Compound & Space group & System & lab value & Theory & Remark & Result \\
\hline
zinc-blende Si0.5Ge0.5 & F-43m & - & - & DFT (r2SCAN) & - & lattice parameter a 5.558 angstrom; mass per unit volume 3.895 g cm⁻³; avg. NN distance r_NN 2.407 angstrom; shortest Si nearest-neighbor distance 2.407 angstrom \\
RuGe & Pm-3m & - & - & DFT (r2SCAN) & - & volume 13.6 Å³ per atom \\
spinel Y2CdSe4 & Fd-3m & - & - & DFT-PBEsol & - & CBM effective mass 0.14 m_e \\
ordered Mg0.5Zn0.5O & P-6m2 & (10-10) plane strained biaxially by -0.75% & - & DFT-PBEsol & - & CBM effective mass 0.24 m_e \\
SrCa2Zr2Nb2O12 & R-3m & - & - & SevenNet-0+D3(BJ) (machine-learned potential) & without LO-TO splitting & ω_max(Γ) 902 cm^-1 \\
TaSi5C6 & P3m1 & - & - & GFN1-xTB (tight binding) & doubtful: the cell is unstable against strain in DFT & VRH shear modulus G 102.0 GPa; isotropic Young's modulus in the Voigt–Reuss–Hill (VRH) scheme 259.1 GPa; elastic tensor component C11 350.5 GPa; elastic tensor component C12 124.0 GPa; elastic tensor component C13 87.79 GPa; elastic tensor component C33 392.4 GPa \\
Co3Ru3Ta2 & Pmmm & - & - & PET-OMat-S (machine-learned potential) & - & E_f -0.20 eV/atom \\
Ni7PtGe2Si6 & Pm & (010) plane strained biaxially by +1.2% & - & RPBE & - & D(E) averaged from about 0.4 eV below to about 0.4 eV above E_F 0.302 states/eV per atom \\
ReMoS4 & - & 2D slab, -1.6% equibiaxial in-plane strain & - & LDA+SOC & doubtful: the average over energy may be far from the value at the Fermi level itself, and can even change the other way & D(E) averaged from about 0.2 eV below to about 0.2 eV above E_F 0.483 states/eV per atom \\
Al5Rh4Co & P4/m & - & - & DFT-PBE & - & D(E) averaged from about 0.2 eV below to about 0.2 eV above E_F 0.300 states/eV per atom \\
PbRuTi & P-62m & at p = 2 GPa & - & DFT-PBEsol & - & volume 17.9 Å³ per atom \\
rock-salt InN & Fm-3m & - & InN (F-43m): highest zone-centre phonon 457 cm⁻¹ (film, Raman scattering) & DFT (r2SCAN) & without LO-TO splitting & ω_max(Γ) 283 cm^-1 \\
inverse perovskite InLu3N & - & - & - & WC & - & D(E) averaged from about 0.2 eV below to about 0.2 eV above E_F 0.365 states/eV per atom \\
WTi2 & I4/mmm & +0.75% biaxial strain in the (001) plane & - & DFT-PBEsol & - & lattice parameter a 3.215 angstrom; unit-cell edge length c 9.350 angstrom; mass per unit volume 9.606 g cm⁻³; avg. NN distance r_NN 2.695 angstrom; shortest bond length from W to its first coordination sphere 2.695 angstrom; largest W–ligand distance in the first coordination shell 2.695 angstrom \\
SrBaPI & R3m & - & - & DFT-PBE & - & E_f -1.66 eV/atom \\
perovskite KMgF3 & Pm-3m & - & - & hybrid DFT (HSE06) & - & calculated direct gap E_g,dir 9.885 eV \\